[GGA-PBE] CdCl2 (Pnnm): average volume per atom = 26.1 Å³ per atom; vs experiment: CdCl2 (R-3m): volume 24.94 Å³/atom (diffraction)
[GGA-PBEsol] Zn2MgO3 (I-4m2): Debye temperature from elastic constants = 432.6 K
[PW91] AlB2-type VB2: DOS near EF (about ±0.2 eV) = 0.398 states/eV per atom, average band velocity magnitude at EF = 4.954 10⁵ m/s
[PBE+U] ZnGeN2 (R-3m), +0.5% (0001) biaxial strain: total energy per atom referenced to zero strain = 0.718 meV per atom, average in-plane stress (tensile positive) = 2.521 GPa
[GGA-PBEsol] MgGeN2 (P3m1), +3% (0001) biaxial strain: relative change in the (0001) interplanar spacing = -1.493 %
[GGA-PBEsol] ordered In0.5Ga0.5N (P-4m2), -2% (110) biaxial strain: bulk modulus B = 170 GPa
[GW (G0W0@PBE)] zinc blende ZnS, under 7.5 GPa pressure: theoretical Eg^dir = 3.770 eV; vs experiment: ZnS (zinc-blende, F-43m) at ambient pressure: band gap 3.67 eV (298 K, direct, optical absorption)
[GGA-PBE] Ta3HfC4 (Pm-3m): DOS near EF (about ±0.4 eV) = 0.291 states/eV per atom
[GGA-PBE] TaN (P6_3mc): E_f = -0.74 eV per atom; vs experiment: TaN (phase not stated): formation enthalpy -58.2 kcal/mol (298 K)
[LDA] Heusler SnPd2Sc: elastic tensor component C44 = 71.32 GPa, polycrystalline Poisson's ratio ν (Hill average) = 0.392
[PBEsol+D3(BJ)] BP (P6_3/mmc): average volume per atom = 9.9 Å³ per atom; vs experiment: BP (F-43m): volume 11.77 Å³/atom (diffraction)
[GGA-PBEsol] WZrC (P3m1) (remark: doubtful): resistivity ρ at 300 K = 143.7 μΩ·cm
[PBEsol on HSE06 bands + spin-orbit coupling] Sc2AlN3 (I4/mmm): basal-plane hole mobility at 300 K = 298.9 cm2/V·s, c-axis hole mobility at 300 K = 174.2 cm2/V·s, μp (∥ stress, 300 K) = 174.2 cm2/V·s, μp (⊥ stress, avg., 300 K) = 298.9 cm2/V·s
[GGA-PBEsol] rock-salt YAs (Fm-3m), -1.5% biaxial strain in the (001) plane: total energy per atom referenced to zero strain = 7.648 meV per atom, average in-plane stress (tensile positive) = -3.567 GPa
[GGA-PBEsol] wurtzite CdS (P6_3mc), under 6 GPa pressure: average volume per atom = 22.9 Å³ per atom; vs experiment: CdS (P63mc) at ambient pressure: volume 25.12 Å³/atom (diffraction)
[PET-OMat-S (machine-learned potential)] hcp Cd (remark: doubtful: it relaxed to a cell whose proportions differ from the given one's by over 8%): average volume per atom = 22.7 Å³ per atom; vs experiment: volume 21.59 Å³/atom (diffraction)
[PET-OMat-S (machine-learned potential)] ZnO (F-43m), -0.75% (001) biaxial strain: average κL at 300 K = 54.40 W/m·K, 300 K lattice thermal conductivity (LTC) transverse to the c axis = 52.53 W/m·K, c-axis component of the lattice thermal conductivity tensor at 300 K = 58.13 W/m·K, isotropic average of the lattice thermal conductivity tensor at 300 K in the absence of isotopic disorder = 60.03 W/m·K; vs experiment: unstrained ZnO (P63mc): thermal conductivity 0.6 W/(cm K), thermal conductivity 54 W/(m K) (single crystal, along c, 300 K); unstrained ZnO (wurtzite, P63mc): thermal conductivity 60 W/(m K) (in the basal plane)
[GGA-PBE] body-centered cubic Nb: average volume per atom = 18.1 Å³ per atom; vs experiment: volume 18.56 Å³/atom (diffraction)
[GGA-PBE] TiLiTe2 (P-3m1): magnetic moment = 0.18 μB per atom
[GGA-PBEsol] ordered Ba0.25Sr0.75Te (Pm-3m): average volume per atom = 37.7 Å³ per atom
[PET-OMat-S (machine-learned potential)] MgAgAs-type PtLuSb (remark: without LO-TO splitting): highest optical phonon frequency at Γ = 140 1/cm
[LDA] SnCdSeTe (P3m1): lowest zone-center optical phonon frequency (negative if imaginary) = 46.74 1/cm
[LDA] GaAl2N3 (I4/mmm): theoretical Eg^dir = 3.585 eV; vs experiment: GaAl2N3 (alloy, P63mc): band gap 4.87 eV (film, optical transmittance and reflectance)
[r²SCAN] Mo2NbTi (P2/m): bulk modulus B = 201 GPa